DFT results

## InGaCdO4 (R3m)
PBEsol results
calculated bandgap energy: 0.65 eV

## Re2TaTi (P2/m), (001) in-plane biaxial strain of -1.5%, no out-of-plane cell relaxation
PBEsol results
calculated bandgap energy: 0.00 eV

## alpha-sodium disulfide (P-62m), -3% strain along [1-100], no Poisson relaxation
HSE06@PBE results
calculated bandgap energy: 1.77 eV

## ordered MoS1.5Se0.5 (R3m), -3% (0001) biaxial strain
r²SCAN+rVV10 results
calculated bandgap energy: 0.89 eV
lab value: MoS1.5Se0.5 (alloy, P63/mmc): optical gap 1.79 eV (1 layer, photoluminescence)

## Co2MoVP4 (P-6m2)
PBEsol results
calculated bandgap energy: 0.00 eV

## lutetium scandate (LuScO3) (R3m), +1.5% [0001] uniaxial strain
revPBE results
calculated bandgap energy: 2.96 eV

## niobium arsenide (NbAs) (I41md), at the lattice parameters of NbP
PBEsol results
calculated bandgap energy: 0.00 eV
lab value: unstrained NbAs (I41md): band gap 0 eV (metallic, no gap)

## cubic antiperovskite AsBa3N, +1% strain along [111], no Poisson relaxation
PBE0 results
calculated bandgap energy: 0.89 eV

## lead(II) oxide (PbO), 2D form
HSE06 results
calculated bandgap energy: 3.36 eV

## A15 Ti3Hg (Pm-3n)
PBEsol results
calculated bandgap energy: 0.00 eV

## ordered Mg0.25Cd0.75Se (P3m1)
LDA results
calculated bandgap energy: 0.81 eV

## zinc blende gallium nitride (F-43m), -0.75% (001) biaxial strain
HSE06@PBE results
calculated bandgap energy: 2.78 eV
lab value: unstrained GaN (zincblende, F-43m): band gap 3.3 eV (0 K, direct)

## Ni3Pd (Cmmm), +1% [001] uniaxial strain
r²SCAN results
calculated bandgap energy: 0.00 eV

## GeO3Si (Pm-3m)
PBE0@PBE results
calculated bandgap energy: 4.31 eV

## CdSe3Zn2 (Cmc21), at the lattice parameters of Zn2CdS3
LDA results
calculated bandgap energy: 1.33 eV

## As2Ga3P (P3m1), at the lattice parameters of In3As2P
HSE06 results
calculated bandgap energy: 0.00 eV